{"formula": "SrCaCdAsSb", "sg": "Cmc21", "case": "+2% uniaxial strain along [100]", "xc": "r2SCAN", "lowest optical phonon frequency at Γ (imaginary shown as negative) [1/cm]": 49.73}
{"formula": "AsO4P", "sg": "Cmcm", "xc": "PBEsol", "static relative permittivity": 36.7}
{"formula": "GeH6K2O6", "sg": "R-3", "xc": "RPA@r2SCAN", "remark": "doubtful: it includes the strain energy of another functional's geometry", "E_form [eV atom⁻¹]": -1.44}
{"formula": "La2Pd2GeAs", "sg": "P-6m2", "xc": "PBEsol", "incompressibility [GPa]": 98}
{"formula": "ordered CsCaAs0.5Sb0.5", "sg": "P4mm", "xc": "vdW-DF", "mean atomic volume [Å³/atom]": 41.8}
{"formula": "InOSr3", "sg": "Pm-3m", "case": "+2% biaxial strain in the (001) plane, other dimensions held", "xc": "rev-vdW-DF2", "calculated energy gap [eV]": 0.00}
{"formula": "BiCaI6K", "sg": "P312", "xc": "LDA", "mean atomic volume [Å³/atom]": 41.8}
{"formula": "AgBa4C2NaO10", "sg": "I-42m", "case": "at 12 GPa", "xc": "MACE-MPA-0 (machine-learned potential)", "mean atomic volume [Å³/atom]": 13.8}
{"formula": "3R-MoS2", "case": "-2% uniaxial strain along [1-100]", "xc": "GFN1-xTB (tight binding)", "remark": "doubtful: it relaxed to a cell whose proportions differ from the given one's by over 8%", "mean atomic volume [Å³/atom]": 17.6, "measured": "unstrained MoS2 (R3m): volume = 17.68 Å³/atom (diffraction)"}
{"formula": "Au2KPSe4", "sg": "I222", "case": "at 6 GPa", "xc": "SevenNet-l3i5 (machine-learned potential)", "remark": "doubtful: it relaxed to a cell whose proportions differ from the given one's by over 8%", "mean atomic volume [Å³/atom]": 23.2}
{"formula": "Ca2MgPt2", "sg": "Immm", "xc": "revTPSS", "calculated energy gap [eV]": 0.00}
{"formula": "tetragonal BaO2", "case": "+0.75% uniaxial strain along [110]", "xc": "PBEsol", "calculated energy gap [eV]": 2.08}
{"formula": "MgO4Sr", "sg": "C2", "xc": "PBEsol", "shear sound speed (polycrystalline) [km s⁻¹]": 3.095, "elastic Debye temperature θD [K]": 450.1}
{"formula": "NaMg2InSe4", "sg": "I-42m", "xc": "r2SCAN", "mean atomic volume [Å³/atom]": 28.3}
{"formula": "AlAs2Ga2P", "sg": "I-4m2", "case": "+1% uniaxial strain along [100]", "xc": "SG4", "remark": "doubtful", "average high-frequency dielectric constant": 11.44, "mean long-wavelength refractive index": 3.382}
{"formula": "MnNa2ScSe4", "sg": "P2/m", "xc": "M06-SX", "largest single-site spin moment (m_max) [μ_B]": 4.329}
{"formula": "Pb2SSnTe2", "sg": "P-3m1", "xc": "HSE06", "calculated energy gap [eV]": 0.62}
{"formula": "Ag2CdPbS2Se2", "sg": "Fmm2", "case": "+3.6% shear strain between [100] and [010]", "xc": "HSE06", "strain energy Es [meV per atom]": 0.823, "shear stress τ [GPa]": 0.269}
{"formula": "La2Mg2Pd", "sg": "I4/mmm", "case": "+1.5% biaxial strain in the (001) plane", "xc": "r2SCAN", "unit-cell parameter a [angstrom]": 3.709, "c lattice constant [angstrom]": 20.23, "volumetric mass density [g cm⁻³]": 5.168, "average nearest-neighbour interatomic distance [angstrom]": 3.130, "min. Pd–1NN distance [angstrom]": 3.144, "maximum first-shell bond length around palladium [angstrom]": 3.144}
{"formula": "AlN5Sb4", "sg": "R3m", "xc": "r2SCAN", "remark": "doubtful: two programs disagree under PBEsol", "E_form [eV atom⁻¹]": 0.30}
{"formula": "ordered AlP0.5As0.25Sb0.25", "sg": "Amm2", "case": "+1.5% biaxial strain in the (001) plane", "xc": "r2SCAN", "lowest optical phonon frequency at Γ (imaginary shown as negative) [1/cm]": 67.77, "lattice thermal conductivity (κxx + κyy + κzz)/3 at 300 K [W/m-K]": 40.25, "κl,avg (300 K, no isotope scattering) [W/m-K]": 41.01}
{"formula": "NiAs-type CrSe", "sg": "P6_3/mmc", "xc": "HSE06", "remark": "not the ground state; without LO-TO splitting", "ω_max(Γ) [1/cm]": 250}
{"formula": "Br3FHRb5", "sg": "Cm", "xc": "PBEsol+D3(BJ)", "mean atomic volume [Å³/atom]": 31.4}
{"formula": "Al3N2P", "sg": "P3m1", "xc": "BEEF-vdW", "N(E) within ~0.2 eV of EF [states/eV per atom]": 0.088, "arithmetic mean of the Voigt and Reuss shear moduli [GPa]": 68.47, "Young's modulus E in the Hill approximation [GPa]": 173.7, "C11 [GPa]": 213.1, "C12 [GPa]": 59.66, "C13 [GPa]": 71.21}
{"formula": "B4N2AsP", "sg": "Pm", "case": "at 4.5 GPa", "xc": "r2SCAN", "unit-cell parameter a [angstrom]": 4.784, "b [angstrom]": 2.909, "c lattice constant [angstrom]": 5.119, "volumetric mass density [g cm⁻³]": 4.130, "average nearest-neighbour interatomic distance [angstrom]": 1.684, "min. As–1NN distance [angstrom]": 1.934}
{"formula": "AgGaZr4", "sg": "I422", "xc": "PBEsol", "incompressibility [GPa]": 116}
{"formula": "At3KRb2", "sg": "P-3m1", "xc": "r2SCAN", "remark": "without LO-TO splitting", "ω_max(Γ) [1/cm]": 110}
{"formula": "Al3Cu2Mo", "sg": "P4/mmm", "xc": "r2SCAN", "E_form [eV atom⁻¹]": -0.13}
{"formula": "NaScS2", "sg": "R3m", "xc": "PBEsol", "static relative permittivity": 15.9}
{"formula": "AuI2Rb3", "sg": "I4/mmm", "xc": "WC", "remark": "doubtful", "directionally averaged hole effective mass (harmonic mean) [m0]": 2.017}
{"formula": "Ga2MnNi3", "sg": "P-3m1", "case": "-1.5% biaxial strain in the (0001) plane", "xc": "SevenNet-0 (machine-learned potential)", "lowest optical phonon frequency at Γ (imaginary shown as negative) [1/cm]": 81.51}
{"formula": "Cd4MgTe5", "sg": "I-4m2", "xc": "PBEsol", "remark": "doubtful", "static relative permittivity": 10.9}